First-principles data

crystal; symmetry; case; method; remark; result; lab value
D022 tantalum trialuminide; -; -; DFT (PBE); -; cell volume per atom 16 Å³/atom; volume = 15.75 Å³/atom (293 K, diffraction)
AlGaLi2Te4; I-4; -; DFT (r2SCAN); -; "mass density 4.28 g cm⁻³; E_hull (compound itself excluded from the hull) 1 meV atom⁻¹; atomisation energy per atom 3.13 eV atom⁻¹"; -
Ba2BiIO3; P3m1; -; r2SCANh; -; enthalpy of formation -2.0 eV atom⁻¹; -
As2GeLi2Mg4; P-3m1; -; hybrid DFT (HSE06); -; theoretical lowest direct bandgap 1.61 eV; -
Cl2Cs; R-3m; -; DFT (PBE); -; net magnetization 0.0 Bohr magnetons per atom; -
AuCsSe3; C2/c; -; r2SCAN+rVV10; -; O2 mass uptake (step 1) 5.6 %; -
O6SiTe2; P21; -; r2SCAN+rVV10; -; cell volume per atom 13 Å³/atom; -
ordered Mg0.75Zn0.25Se; I-42m; -; an optimally tuned hybrid (PBE-based); -; "tuned percentage of short-range HF exchange 41.9 %; spread Ω of the Wannier function used in the optimal tuning 2.26 Å²"; -
O5Se6Sn4Sr3; Cm; -; hybrid DFT (HSE06); -; theoretical band gap 2.4 eV; -
K2O3Rb2; Cmmm; start: HSE06; GW (G0W0@HSE06); -; theoretical band gap 3.3 eV; -
BLi6N3; R-3; -; DFT (r2SCAN); -; enthalpy of formation -0.7 eV atom⁻¹; -
O4Rb2Sr; I-42d; -; DFT (r2SCAN); without LO-TO splitting; ω_max(Γ) 829 cm-1; -